Simulation summary

At the HSE06 level, GeSi2N4 (#6) shows a calculated widest gap near the Fermi level of 5.300 eV and a calculated gap between filled and empty levels of 5.300 eV.
According to LDA, InGaAlSb3 (Cm) has a calculated widest gap near the Fermi level of 0.227 eV and a calculated gap between filled and empty levels of 0.227 eV.
At the optB86b-vdW level, C replacing N (3-fold site) in InAl2N3 (#36) (5.56% C) shows a calculated widest gap near the Fermi level of 1.424 eV and a calculated gap between filled and empty levels of 0.000 eV.
At the r2SCAN level, Sn replacing Ga in ordered AgIn0.5Ga0.5Te2 (#82) (1 in 5) (remark: doubtful: the moment doesn't fit the electron count, so bands are partly filled on this k-mesh) shows a calculated widest gap near the Fermi level of 0.289 eV and a calculated gap between filled and empty levels of 0.000 eV. Experiment gives AgIn0.5Ga0.5Te2 (alloy, I-42d) a band gap of 1.12 eV (film, 295 K, optical absorption edge).
According to PBE, Ta replacing Pt in a sheet of PtTe2 (1 in 12) has a calculated widest gap near the Fermi level of 0.301 eV and a calculated gap between filled and empty levels of 0.082 eV.
At the AM05 level, C substituting for N in YN (P63/mmc) (1 in 24) (remark: doubtful: the moment doesn't fit the electron count, so bands are partly filled on this k-mesh) shows a calculated widest gap near the Fermi level of 0.359 eV and a calculated gap between filled and empty levels of 0.000 eV. Experimentally, undoped YN (Fm-3m) has a band gap of 1.5 eV.
At the HSEsol level, Se replacing As in LiBeAs (#129) (1 in 8) shows a calculated widest gap near the Fermi level of 1.246 eV and a calculated gap between filled and empty levels of 0.000 eV.
At the PBE level, MoSSe (P3m1) shows a calculated widest gap near the Fermi level of 0.561 eV and a calculated gap between filled and empty levels of 0.561 eV. As measured, MoSSe (P3m1) has an optical gap of 1.78 eV (film, 1 layer, 0 K, photoluminescence of the neutral exciton).
According to HSE06, a neutral In-on-Sc antisite in ordered Sc0.25In0.25Al0.5N (#160) (32-atom cell) has a calculated widest gap near the Fermi level of 2.995 eV and a calculated gap between filled and empty levels of 2.995 eV.
At the HSE06@PBE level, a neutral Si-on-Zr antisite (8-fold site) in HfZr2SiO8 (#82) (24-atom cell) shows a calculated widest gap near the Fermi level of 5.264 eV and a calculated gap between filled and empty levels of 5.264 eV.
At the PBEsol level, SiGe (P1) shows a calculated widest gap near the Fermi level of 0.527 eV and a calculated gap between filled and empty levels of 0.527 eV. In the lab, Si0.5Ge0.5 (alloy, amorphous) shows an optical gap of 1.45 eV (film, hydrogenated a-Si,Ge:H, about 50 at.% Ge, glow discharge, Tauc plot).
At the PBE+D3 level, Sn substituting for Al (site 2 of 4) in Al4Se3S (P3m1) (1 in 16) shows a calculated widest gap near the Fermi level of 0.803 eV and a calculated gap between filled and empty levels of 0.000 eV.